Simulation summary

Crystal & Space group & System & lab value & Method & Result \\
\hline
fcc platinum & - & -3.6% uniaxial deformation along [001] & unstrained Pt (Fm-3m): volume = 15.09 Å³/atom (diffraction) & BLYP & V/N 17 A^3/atom \\
Hf5Ag3 & P4/mmm & - & - & DFT-r2SCAN & formation enthalpy 0.0 eV per atom \\
Ag$_3$Rh$_3$Ir$_6$Al$_4$ & No. 8 & 4 GPa & - & DFT-r2SCAN & V/N 14 A^3/atom \\
Cr$_6$NiPt & No. 200 & - & - & DFT (LDA) & formation enthalpy 0.0 eV per atom \\